Q: What does DFT (PBEsol) give for MnS (space group Fm-3m) (remark: not the ground state)?
A: The atomic volume is 15 A^3/atom.
As measured, it has a volume of 17.82 Å³/atom (diffraction).

Task: estimate the DFT-LDA result for Hf₂TiSiO₈ (space group I-4m2, tetragonal) (ε_biax = -1% in the (001) plane).
Answer: atomic volume 11 A^3/atom

Task: estimate the MACE-MPA-0 (machine-learned potential) result for β-caesium chloride.
Answer: atomic volume 44 A^3/atom
In experiments on CsCl (Fm-3m), the volume is 43.24 Å³/atom (diffraction).

Task: estimate the DFT (PBE) result for zinc-blende SiGe (space group F-43m, cubic) (ε_biax = -1% in the (001) plane).
Answer: atomic volume 22 A^3/atom

Q: What does Stillinger-Weber (force field) give for Hg₂SSe (space group Cm, monoclinic)?
A: The atomic volume is 27 A^3/atom.

Task: estimate the DFT-LDA result for Sn₂Ge₃S₂Te₃ (space group Cm, monoclinic) (-1.6% [010] uniaxial strain).
Answer: atomic volume 25 A^3/atom

Task: estimate the GFN1-xTB (tight binding) result for InGa₂Al₃P₆ (space group Cm, monoclinic).
Answer: atomic volume 22 A^3/atom

Q: What does SevenNet-l3i5 (machine-learned potential) give for Sc₆FeTe₂ (space group P-62m, hexagonal)?
A: The atomic volume is 22 A^3/atom.

Q: What does DFT (PBE) give for Li2Ca2SbAs (space group Pmm2)?
A: The atomic volume is 24 A^3/atom.

Task: estimate the PET-MAD-S 1.6 (machine-learned potential) result for LiCaInF₆ (space group P-31c, trigonal).
Answer: atomic volume 13 A^3/atom

Task: estimate the PET-OMat-S (machine-learned potential) result for In₇AlP₂As₆ (space group Pm, monoclinic) (pressure: 2 GPa).
Answer: atomic volume 27 A^3/atom

Task: estimate the r2SCAN+rVV10 result for SnGeO₃ (space group C2/m, monoclinic) (ε_biax = +1.5% in the (001) plane).
Answer: atomic volume 14 A^3/atom

Task: estimate the PET-OMat-S (machine-learned potential) result for fluorite-type platinum dialuminide.
Answer: atomic volume 18 A^3/atom
In experiments on it, the volume is 17.20 Å³/atom (diffraction).

Q: What does DFT (PBEsol) give for BaMg₂Bi₂ (space group P-3m1, trigonal)?
A: The atomic volume is 33 A^3/atom.
As measured, it has a volume of 33.63 Å³/atom (diffraction).

Q: What does DFT (PBE) give for Al₄NAs₃ (space group Amm2, orthorhombic)?
A: The atomic volume is 20 A^3/atom.

Q: What does rev-vdW-DF2 give for H₂MnO₂ (space group C2/m, monoclinic) (-1% [100] uniaxial strain)?
A: The atomic volume is 9 A^3/atom.
Measurements on unstrained H2MnO2 (P-3m1) find a volume of 8.20 Å³/atom (300 K, diffraction).

Task: estimate the DFT (PBEsol) result for TaV₃O₈ (space group Amm2, orthorhombic) (-0.5% [010] uniaxial strain).
Answer: atomic volume 12 A^3/atom

Q: What does PET-OMat-S (machine-learned potential) give for CaFe₂S₄ (space group I4₁/amd, tetragonal) (pressure: 3 GPa)?
A: The atomic volume is 17 A^3/atom.

Task: estimate the r2SCAN meta-GGA result for Li₂InPTe (space group P4/mmm, tetragonal).
Answer: atomic volume 22 A^3/atom

Q: What does PET-OMat-S (machine-learned potential) give for Pb₃STe₂ (space group I4/mmm, tetragonal) (ε_biax = +0.8% in the (001) plane)?
A: The atomic volume is 33 A^3/atom.

Task: estimate the DFT-LDA result for alpha-Ti₃C₂Al.
Answer: atomic volume 12 A^3/atom

Q: What does DFT (PBEsol) give for A-type lanthanum sesquioxide (ε_biax = +1.5% in the (10-10) plane)?
A: The atomic volume is 16 A^3/atom.
In the lab, unstrained La2O3 (Ia-3) shows a volume of 18.62 Å³/atom (diffraction).

Q: What does MACE-MPA-0+D3(BJ) (machine-learned potential) give for LiCuAg₆O₄ (space group C2, monoclinic) (ε_biax = +2% in the (010) plane)?
A: The atomic volume is 14 A^3/atom.

Q: What does MACE-MPA-0 (machine-learned potential) give for CdSiO3 (space group C2/m)?
A: The atomic volume is 12 A^3/atom.
Experimentally, CdSiO3 (P21/c) has a volume of 12.62 Å³/atom (293 K, diffraction).